Calculations on β-plumbous oxide with DD-RSH-CAM yield a calculated widest band gap in the vicinity of the Fermi level of 3.211 eV and a calculated energy gap between occupied and unoccupied states of 3.211 eV. Measurements on it find a band gap of 2.7 eV (at an unstated temperature).

With HSE06, we obtain for aluminum incorporated on the silicon sublattice in MgSnSi2O7 in C2, No. 5 (1 of 6 replaced) a calculated widest band gap in the vicinity of the Fermi level of 3.218 eV, a calculated energy gap between occupied and unoccupied states of 2.109 eV, a net magnetic moment of the simulation cell (spin only) of 1 μB and a maximum spin magnetic moment on a single atom of 0.403 μB.

With r2SCAN0, we obtain for selenium incorporated on the chlorine sublattice in CsYSnCl6 in P312, No. 149 (2.78% Se doping) a calculated widest band gap in the vicinity of the Fermi level of 2.483 eV, a calculated energy gap between occupied and unoccupied states of 2.149 eV, a net magnetic moment of the simulation cell (spin only) of 1 μB and a maximum spin magnetic moment on a single atom of 0.259 μB.

With DD-RSH-CAM, we obtain for mercury incorporated on the cadmium sublattice in K2BaCd2Te4 in P-1, No. 2 (1 of 6 replaced) a calculated widest band gap in the vicinity of the Fermi level of 2.391 eV and a calculated energy gap between occupied and unoccupied states of 2.391 eV.

Calculations on carbon incorporated on the phosphorus sublattice in AgCu2PS4 in Pmn2_1, No. 31 (12.5% C doping) with r2SCAN yield a calculated widest band gap in the vicinity of the Fermi level of 1.573 eV and a calculated energy gap between occupied and unoccupied states of 0.000 eV.

With WC, we obtain for Pb substituting for Ti in ramsdellite TiO2 in Pnma (1 in 8) a calculated widest band gap in the vicinity of the Fermi level of 2.038 eV and a calculated energy gap between occupied and unoccupied states of 2.038 eV. As measured, undoped TiO2 (anatase, I41/amd) has a band gap of 3.3 eV (approximate value).

Calculations on C substituting for P (site 2 of 2) in GaAl6P4As3 in Imm2 (1 in 8) with HSE06 yield a calculated widest band gap in the vicinity of the Fermi level of 1.585 eV and a calculated energy gap between occupied and unoccupied states of 0.000 eV.

With HSE06, we obtain for bismuth incorporated on the lead sublattice (site 1 of 4) in Pb7S5Se2 in C2/m, No. 12 (1 of 21 replaced) a calculated widest band gap in the vicinity of the Fermi level of 0.736 eV and a calculated energy gap between occupied and unoccupied states of 0.000 eV.

Calculations on chlorine incorporated on the selenium sublattice (next to 1 Pb and 5 Sn) in PbSnSe2 in P4/nmm, No. 129 (12.5% Cl doping) with r2SCAN yield a calculated widest band gap in the vicinity of the Fermi level of 0.608 eV and a calculated energy gap between occupied and unoccupied states of 0.000 eV.

Calculations on zinc incorporated on the vanadium sublattice in scheelite-type scandium orthovanadate (1 of 4 replaced) with HSE06 yield a calculated widest band gap in the vicinity of the Fermi level of 1.264 eV, a calculated energy gap between occupied and unoccupied states of 0.000 eV, a net magnetic moment of the simulation cell (spin only) of 3 μB and a maximum spin magnetic moment on a single atom of 0.690 μB. Experimentally, undoped ScVO4 (I41/amd) has an optical gap of 3.49 eV (77 K, lowest band of the luminescence excitation spectrum).

With sX-LDA, we obtain for a neutral bismuth antisite on the bromine site in a sheet of BiSeBr (bismuth selenide bromide) (periodic cell with 36 atoms) a calculated widest band gap in the vicinity of the Fermi level of 0.905 eV, a calculated energy gap between occupied and unoccupied states of 0.905 eV and a net magnetic moment of the simulation cell (spin only) of 2 μB.

Calculations on nickel incorporated on the rhodium sublattice in RhTe6I3 in R-3c, No. 167 (1 of 4 replaced) with HSE06 (remark: doubtful) yield a calculated widest band gap in the vicinity of the Fermi level of 0.746 eV.